Computed values

At the PBEsol+SOC level, TiBrI2 (Ama2, #40) (remark: doubtful: the k-mesh, or the interpolation on it, may be too coarse) shows a magnetic moment per atom of 0.1 Bohr magnetons per atom.

According to DFT-PBEsol, Pb2Zr3O8 (C2/m) has a mean atomic volume of 16 Å^3/atom.

According to DFT-r2SCAN, ZrCrAl6 (P4/mmm) (remark: doubtful; without LO-TO splitting) has a highest optical phonon frequency at Γ of 363 cm⁻¹.

At the evGW0@r2SCAN level, Sc2VAsO8 (Amm2, #38) (under biaxial strain of +2.25% in the (001) plane, other dimensions fixed) shows a calculated band-gap energy of 6.3 eV.

According to SCAN+rVV10, InP (P6_3/mmc, #194) has a calculated band-gap energy of 0.0 eV. Experimentally, InP (cubic (-43m), F-43m) has a band gap of 1.35 eV.

According to OFR2, CuGeBiSe (R3m, #160) has a near-Fermi-level density of states (DOS, window half-width ≈ 0.2 eV) of 0.123 states/eV per atom.

According to HSE06+D3, KSbI4 (C2/m, #12) (under biaxial strain of +1.5% in the (100) plane, other dimensions fixed) has a mean nearest-neighbour distance of 3.106 Å, a shortest bond length from I to its first coordination sphere of 2.999 Å and a d_max from I to its first coordination shell of 3.071 Å.

At the DFT (LDA) level, ZnLa2PbO6 (R-3, #148) shows a calculated band-gap energy of 1.6 eV.

At the B1WC level, CaRhO6Br (P312, #149) (-2.4% (0001) biaxial strain) shows a calculated minimum direct band gap of 2.767 eV.

At the PET-OMat-S (machine-learned potential) level, CoPt3Al12 (P4/mmm, #123) shows a lowest optical-branch frequency at the BZ center (negative for an imaginary mode) of 31.38 cm⁻¹.

At the DFT-PBEsol level, Ag3Pd3InSb (Imm2) (+2.4% biaxial strain in the (010) plane) shows a near-Fermi-level density of states (DOS, window half-width ≈ 0.2 eV) of 0.383 states/eV per atom, an E_strained − E_unstrained of 10.90 meV atom⁻¹ and an avg. in-plane stress (+ = tension) of 4.054 GPa.

According to DFT-PBEsol, DyRbSe2 (R-3m, #166) (remark: doubtful) has a near-Fermi-level density of states (DOS, window half-width ≈ 0.2 eV) of 1.504 states/eV per atom.

According to DFT-PBEsol, Ba2LuScAu2Te6 (C2/m, #12) (remark: doubtful: the gap is so narrow that the bands may be inverted) has a harmonic average of the effective mass of holes over crystal directions of 0.231 mₑ.

At the DFT-PBEsol level, filled skutterudite CaFe4Sb12 (magnetic ordering: ferromagnetic) shows a lattice constant a of 9.064 Å, a theoretical density of 7.691 g/cm³ and a mean nearest-neighbour distance of 2.569 Å. Experimentally, CaFe4Sb12 (Im-3) has a = 9.156 Å (powder X-ray diffraction).

At the DFT-PBEsol level, GaAl2As3 (P3m1) (+1.2% biaxial strain in the (0001) plane) shows a calculated band-gap energy of 0.9 eV.

According to DFT-r2SCAN, SrAuTeF (P4/nmm, #129) has a calculated band-gap energy of 1.0 eV.

At the r2SCAN+rVV10 level, HfSnSe2Te2 (P3m1) (at 1.5 GPa) shows a mean atomic volume of 28 Å^3/atom.

According to GW (G0W0@r2SCAN), S8O (Pca2_1, #29) has a calculated minimum direct band gap of 3.964 eV.

According to optB88-vdW, BaSrY2O5 (P-1, #2) (+0.75% (001) biaxial strain) has a calculated band-gap energy of 3.1 eV.

At the LAK level, In2WO6 (I-42m, #121) shows a calculated minimum direct band gap of 3.031 eV.

At the v2-sregTM level, Fe4PtPd3 (C2/m, #12) shows a near-Fermi-level density of states (DOS, window half-width ≈ 0.2 eV) of 0.605 states/eV per atom, a spin polarization near E_F of -52.51 % and a highest spin moment of any atom of 2.971 μ_B.

According to r2SCAN+D4+SOC, Cs2NaNF6 (Fm-3m) (at 3 GPa) has a calculated minimum direct band gap of 3.296 eV.

At the MACE-MPA-0 (machine-learned potential) level, Ti3Co2Au3 (P-62m, #189) (+3.38% [11-20]/[0001] shear strain) shows an E_strained − E_unstrained of 2.628 meV atom⁻¹ and a shearing stress (τ) of 1.637 GPa.

According to MACE-MPA-0 (machine-learned potential), PbHg5Se6 (C2/m, #12) has a mean atomic volume of 27 Å^3/atom.

According to DFT-r2SCAN, TiMoGe (Pnma, #62) (under uniaxial strain of -1% in the [010] direction) has a near-Fermi-level density of states (DOS, window half-width ≈ 0.4 eV) of 0.502 states/eV per atom, an E_strained − E_unstrained of 0.836 meV atom⁻¹ and a uniaxial tensile stress (negative in compression) of -1.695 GPa.

At the PBEsol+SOC level, CrSCl (Pmmn) (+1% biaxial strain in the (001) plane) shows a highest spin moment of any atom of 2.908 μ_B and a largest magnitude of the atomic orbital moment μ_L of 0.026 μ_B.

At the rMS-RPBEl level, La2Pd2Au3 (C2/m, #12) (+1.5% (010) biaxial strain) shows a near-Fermi-level density of states (DOS, window half-width ≈ 0.2 eV) of 0.429 states/eV per atom.

According to DFT (LDA), Ti2ZrSe2Te4 (P3m1, #156) (-1.6% (0001) biaxial strain) has a near-Fermi-level density of states (DOS, window half-width ≈ 0.2 eV) of 0.790 states/eV per atom.

According to PBEsol+SOC, LaCuSb2O7Cl (P4/mmm, #123) (at p = 12 GPa) has a highest spin moment of any atom of 0.508 μ_B and a largest magnitude of the atomic orbital moment μ_L of 0.033 μ_B.

According to r2SCAN+D4, Ga3Al3P4N2 (P3m1, #156) (under biaxial strain of -3.6% in the (11-20) plane, other dimensions fixed) has a calculated minimum direct band gap of 0.373 eV.

According to DFT-PBEsol, TaNbSe5 (C2/m, #12) has a near-Fermi-level density of states (DOS, window half-width ≈ 0.4 eV) of 0.590 states/eV per atom.

At the OFR2 level, Al5N3PAs (Imm2, #44) (+0.5% (010) biaxial strain) shows a near-Fermi-level density of states (DOS, window half-width ≈ 0.2 eV) of 0.034 states/eV per atom.